## orthorhombic BaSr3O3 in #44, +0.5% biaxial strain in the (001) plane
PBE0 results
calculated Eg (direct): 1.205 eV

## monoclinic Y4BiTe3 in #13
LDA results
density of states within about 0.4 eV of the Fermi energy: 0.526 states/eV per atom

## triclinic C4H9NO2Se in #2, +1% uniaxial strain along [010]
rVV10 results
strain energy Es: 0.062 meV per atom
σ (uniaxial, tension positive): 0.452 GPa

## hexagonal Fe3Sn in #194
r²SCAN results
total magnetic moment per atom: 1.89 μ_B/atom
lab value: net moment = 1.7 μB/atom (at 2 K, by SQUID magnetometry, on a single crystal)

## orthorhombic ZrSi6C3Ge4 in #44
LDA results
remark: doubtful: it includes the strain energy of another functional's geometry
formation energy per atom: 0.21 eV atom⁻¹

## Cd3BeSSe3 in P3m1
r²SCAN results
remark: without LO-TO splitting
top zone-centre optical mode: 538 cm^-1

## monoclinic Pb3HgSSe3 in #8
HSE results
formation energy per atom: -0.49 eV atom⁻¹

## cubic KAl6 in #221
r²SCAN results
mass density: 1.377 g/cm^3
avg. NN distance rNN: 2.790 angstrom
unit-cell edge length a: 6.235 angstrom
⟨d⟩ from the Al site to its 5 NNs: 2.616 angstrom

## monoclinic C4H2N10O7 in #7, at 6 GPa
rVV10 results
largest C–ligand distance in the first coordination shell: 1.438 angstrom
change in cell volume: -15.86 %

## monoclinic W3Cu2Al4 in #12
r²SCAN results
mass density: 10.18 g/cm^3
avg. NN distance rNN: 2.510 angstrom
unit-cell edge length a: 9.178 angstrom
unit-cell parameter b: 4.297 angstrom
c: 7.901 angstrom
angle between the a and c axes of the conventional cell: 124.5 °

## tetragonal HfRuRhIn in #129
GGA-PBEsol results
remark: doubtful
density of states within about 0.4 eV of the Fermi energy: 0.238 states/eV per atom

## triclinic CoAg2Sb8 in #2
BEEF-vdW results
density of states within about 0.4 eV of the Fermi energy: 0.475 states/eV per atom

## monoclinic Co6Ag in #12
r²SCAN results
mass density: 9.275 g/cm^3
avg. NN distance rNN: 2.460 angstrom
unit-cell edge length a: 8.422 angstrom
unit-cell parameter b: 2.558 angstrom
c: 7.699 angstrom
angle between the a and c axes of the conventional cell: 95.00 °

## monoclinic InAl2GaP3As in #6
PET-OMat-S (machine-learned potential) results
average volume per atom: 22.8 A^3/atom

## trigonal SbGa3N2P2 in #156
MACE-MPA-0 (machine-learned potential) results
formation energy per atom: 0.01 eV atom⁻¹

## YRu in Pm-3m
r²SCAN results
C44: 38.26 GPa
Poisson's ratio from the Hill-averaged bulk and shear moduli: 0.313
longitudinal wave speed cL in a polycrystal: 4.793 km s⁻¹
transverse elastic wave velocity in the polycrystal: 2.498 km s⁻¹
Debye temperature from elastic constants: 309.1 K

## hexagonal Pd2Ga3 in #194
rMS-RPBEl results
density of states within about 0.2 eV of the Fermi energy: 0.375 states/eV per atom

## monoclinic Ti3Co3NiPtAl2 in #8
r²SCAN results
unit-cell edge length a: 12.65 angstrom
unit-cell parameter b: 4.195 angstrom
c: 5.215 angstrom
mass density: 7.836 g/cm^3
avg. NN distance rNN: 2.530 angstrom
angle between the a and c axes of the conventional cell: 105.8 °

## tetragonal In4PAs2Sb in #82
HSE results
E_onset (α = 10 μm⁻¹): 1.952 eV
reflectance (589 nm): 37.91 %
refractive index at 589 nm: 4.071
extinction coefficient at 589 nm: 0.715
refractive index at 193 nm: 1.254
extinction coefficient at 193 nm: 2.540

## hexagonal FeS in #194
LDA results
average volume per atom: 11.5 A^3/atom
lab value: FeS (P-62c): volume = 15.10 Å³/atom (diffraction)

## W2Co3PtNi2 in Pmm2
GGA-PBEsol results
density of states within about 0.2 eV of the Fermi energy: 0.795 states/eV per atom
GH: 118.8 GPa
modulus of elasticity (Hill average): 313.9 GPa
Poisson's ratio from the Hill-averaged bulk and shear moduli: 0.321
longitudinal wave speed cL in a polycrystal: 5.521 km s⁻¹
transverse elastic wave velocity in the polycrystal: 2.832 km s⁻¹

## orthorhombic Cu10Au2In3Bi in #47
MACE-MPA-0 (machine-learned potential) results
GH: 27.37 GPa
modulus of elasticity (Hill average): 75.11 GPa
Poisson's ratio from the Hill-averaged bulk and shear moduli: 0.372
longitudinal wave speed cL in a polycrystal: 3.584 km s⁻¹
transverse elastic wave velocity in the polycrystal: 1.616 km s⁻¹
Debye temperature from elastic constants: 216.8 K

## Zr2TiPtS8 in P2/m, +3.6% uniaxial strain along [010]
HSE06+D3 results
calculated Eg (direct): 1.424 eV
strain energy Es: 11.57 meV per atom
σ (uniaxial, tension positive): 4.903 GPa

## cubic TiIr in #221, at 8 GPa
AM05 results
remark: doubtful
average Fermi velocity: 3.005 10⁵ m/s

## monoclinic LaRuMnSi2 in #5
HSE results
total magnetic moment per atom: 0.71 μ_B/atom

## trigonal Au5Ag4Sb in #156, at 4 GPa
SOGGA results
average volume per atom: 18.9 A^3/atom

## Co3Pt3Cu in Cm, +6.75% shear strain between [001] and [010]
PET-OMat-S (machine-learned potential) results
strain energy Es: 20.26 meV per atom
shear component of the stress tensor: 7.172 GPa

## rhombohedral HgCd2S2Se in #160
EV93 results
electron band mass: 0.10 mₑ

## CuSO4 in C2/c
vdW-DF-cx results
maximum local spin moment: 0.588 Bohr magnetons
lab value: CuSO4 (Pnma): ordered moment = 0.83 μB (for Cu, 4.2 K)

## Mg3SnSeTe3 in R3m
r²SCAN0+SOC results
calculated band-gap energy: 1.36 eV

## tetragonal CoGaAl in #131, +3% uniaxial strain along [001]
r²SCAN results
calculated band-gap energy: 0.00 eV

## triclinic C4H5BrN2O in #2, at 4 GPa
HISS results
calculated Eg (direct): 4.970 eV